Simulation summary

1. rhombohedral BiI3 (space group R-3), sheet, 1 layer: HSE06 hybrid DFT electron affinity 3.8 eV
2. orthorhombic NiGe (space group Pnma), (010) surface, 5.2 Å film: DFT (PBE) surface energy γ 1.4 J m⁻²
3. ordered AlSe0.5S0.5 (space group #160), free-standing 2D crystal, 1 layer: DFT-LDA E_vac − E_VBM 6.1 eV
4. ZnSiCS, (11-20)-oriented slab, about 8 Å thick (on the ordered crystal's own axes), with Te for the outermost S: HSE06@PBE electron affinity 3.5 eV
5. w-BN (space group P63mc), neutral B interstitial, 36-atom cell: DFT (PBEsol) (remark: doubtful) net spin magnetic moment per cell 0.312 μ_B, maximum site-projected spin moment 0.029 μ_B
6. MgCl2 (space group #51), free-standing 2D crystal, 1 layer: r2SCAN+D3(BJ) mean nearest-neighbour distance 2.441 angstrom, distance between the outermost atomic planes 3.538 angstrom, unit-cell parameter a 3.586 angstrom, b lattice parameter 6.205 angstrom
7. WCr2Si6 (space group C222), (001) surface, 12.8 Å film: DFT (PBEsol) (remark: doubtful) work function Φ 4.4 eV
8. Ba2HfTaO6 (space group #123): DFT (PBE) formation energy -3.1 eV atom⁻¹
9. Ga2AlN3 (space group #156), C_N (next to 4 Ga), under +4.5% of biaxial strain in the (0001) plane ({111} on the underlying cubic axes), 1 in 12: PBE0 (remark: doubtful) net spin magnetic moment per cell 0.250 μ_B, maximum site-projected spin moment 0.084 μ_B
10. HfTaSe4 (space group #10): DFT-LDA (remark: doubtful: it includes the strain energy of another functional's geometry) formation energy -1.1 eV atom⁻¹
11. pyrite PdSe2, (001) facet, 9.5 Å film: DFT (PBEsol) work function Φ 4.8 eV; vs experiment: PdSe2 (puckered pentagonal layered, Pbca): work function = 4.88 eV (film, 20 layers, Kelvin probe force microscopy)
12. Pt5SSe7Te2 (space group #8): PBE+D3(BJ) formation energy -0.4 eV atom⁻¹